With r2SCAN+U, we obtain for lithium manganate (No. 212) a volume of 10 Å³ per atom. Experimentally, LiMn2O4 (Fd-3m) has a volume of 10.00 Å³/atom (diffraction). With DFT-r2SCAN, we obtain for IrMgRh2YZn (No. 156) a volume of 16 Å³ per atom. With DFT-r2SCAN, we obtain for BaMoAgP3 (C2221) a volume of 24 Å³ per atom. With r2SCAN+rVV10, we obtain for Mn2NbSn (No. 225) a volume of 16 Å³ per atom.